Crystal	Space group	System	Method	Remark	Result	measured
SC16 gallium monoarsenide	Pa-3, No. 205	-	PET-MAD-S 1.6+D3(BJ) (machine-learned potential)	without LO-TO splitting	highest zone-center phonon frequency 257 cm-1	GaAs (F-43m): highest zone-centre phonon 268.2 cm⁻¹ (far-infrared ellipsometry)
Li2CdSiSe2STe	Cm	+2.4% biaxial strain in the (001) plane, other dimensions held	PBEsol	-	energy relative to the unstrained cell 7.376 meV/atom; mean in-plane stress, positive in tension 1.963 GPa	-
CoNi2	I4/mmm, No. 139	-	LDA	-	net magnetic moment 1.0 μB/atom	-
Sn2SiC	P3m1, No. 156	-	HSE06	-	volume 21 Å³/atom	-
CrCu3	Pm-3m, No. 221	-	PBEsol	not the ground state	net magnetic moment 1.0 μB/atom	-
FeCo2Pb	Fm-3m, No. 225	on the lattice of FeCo2Ge	r²SCAN+rVV10	-	net magnetic moment 1.5 μB/atom	-
CdHfN2	R-3m, No. 166	-0.8% biaxial strain in the (0001) plane	PBEsol	-	lowest optical phonon at the zone centre (negative if imaginary) 63.13 cm⁻¹; mean electronic relative permittivity 9.585; long-wavelength refractive index (mean over directions) 3.096	-
HfZrO	P3m1, No. 156	-	OFR2	doubtful: it includes the strain energy of another functional's geometry	formation energy -1.8 eV/atom	-
Cu2ZnSnSe4	I-42m	-1% biaxial strain in the (110) plane	r2SCAN	-	energy relative to the unstrained cell 1.644 meV/atom; mean in-plane stress, positive in tension -1.161 GPa	-
PN2Cl5	P1	-	rev-vdW-DF2	doubtful	hole mass (harmonic mean over directions) 4.915 m_e	-
SnGeC6	P3m1, No. 156	-	HSE06	-	bulk modulus 223 GPa	-
Cs2PbH4	I4/mmm, No. 139	-	revTPSS	-	formation energy 0.0 eV/atom	-
AlRhF6	R-3, No. 148	-	AM05	-	shear modulus (Hill average) 48.53 GPa; Young's modulus (Hill average) 115.7 GPa; highest zone-centre vibration of the computed cell 644.0 cm⁻¹; transverse speed of sound in a polycrystal 3.271 km/s; elastic Debye temperature 480.6 K	-
AgNi	Pm-3m, No. 221	-	RPA@PBEsol	doubtful: it includes the strain energy of another functional's geometry	formation energy 0.3 eV/atom	-
HfZr2C3	P3m1, No. 156	-1.6% biaxial strain in the (0001) plane	SevenNet-l3i5 (machine-learned potential)	-	energy relative to the unstrained cell 5.658 meV/atom; mean in-plane stress, positive in tension -3.489 GPa	-
In3AlAs2Sb2	P3m1, No. 156	+2% uniaxial strain along [0001]	GAM	without LO-TO splitting	highest zone-center phonon frequency 298 cm-1	-
ZrPtRuZn	F-43m, No. 216	-	optB88-vdW	doubtful: it includes the strain energy of another functional's geometry	formation energy -0.6 eV/atom	-
BaMgAg2V2O8	P-3, No. 147	+2.25% uniaxial strain along [1-100]	HSE12s	-	theoretical band gap 4.7 eV	-
silver indium disulfide (AgInS2)	C2/m, No. 12	-	r²SCAN+D3(BJ)-ATM	-	mean electronic relative permittivity 6.265; long-wavelength refractive index (mean over directions) 2.503	AgInS2 (chalcopyrite, I-42d): refractive index 2.5
TiTaMoIr	F-43m, No. 216	-	PBEsol	-	volume 15 Å³/atom	-
LuRu2GeSi	Fmm2, No. 42	-	r²SCAN+SOC	-	volume 17 Å³/atom	-
ScNb2Mn3	P4/mmm, No. 123	at 4 GPa	HSE06	doubtful: the cells may be in different spin or electronic states, so their differences needn't come from the stated change	net magnetic moment 1.1 μB/atom	-
Y6Al2CrN3	C2/m, No. 12	-	HSE06	not the ground state	volume 20 Å³/atom	-
LuCuSi	P6_3mc, No. 186	+2% biaxial strain in the (0001) plane	HSE06	-	density of states within about 0.2 eV of the Fermi level 0.100 states/eV per atom; energy relative to the unstrained cell 8.425 meV/atom; mean in-plane stress, positive in tension 3.895 GPa	-
Al2BiSbTe4	P2/m, No. 10	at 1 GPa	r2SCAN	-	lowest optical phonon at the zone centre (negative if imaginary) -38.21 cm⁻¹	-
Rh3Ga	Fmmm, No. 69	-	HSE06	-	density of states within about 0.4 eV of the Fermi level 0.420 states/eV per atom; highest zone-centre vibration of the computed cell 250.6 cm⁻¹	-
Rb2YScSeS3	Pm, No. 6	-	PBEsol	-	bulk modulus 47 GPa	-
NbRu	P4/nmm, No. 129	-	r2SCAN	-	density 10.07 g/cm³; mean distance to the nearest neighbour 2.616 Å; lattice constant a 3.162 Å; lattice constant c 6.396 Å; mean distance from the Nb site to its 8 nearest neighbours 2.750 Å	-
CuInAl3GaSe8	R3m, No. 160	-	HSE06	-	theoretical band gap 1.0 eV	-
HgSbO2I	P2_1/m, No. 11	-	vdW-DF2	-	volume 27 Å³/atom	-
PtNiCuAl2	Cm, No. 8	-	HSE06	-	density of states within about 0.4 eV of the Fermi level 0.347 states/eV per atom	-
Mo6IrPt	Pm-3, No. 200	-	PBEsol	-	density of states within about 0.4 eV of the Fermi level 1.073 states/eV per atom; shear modulus (Hill average) 100.6 GPa; Young's modulus (Hill average) 271.3 GPa; highest zone-centre vibration of the computed cell 276.1 cm⁻¹; energy of mixing from Mo3Ir and Mo3Pt in the Pm-3n structure 8.249 meV/atom; Poisson's ratio (Hill average) 0.348	-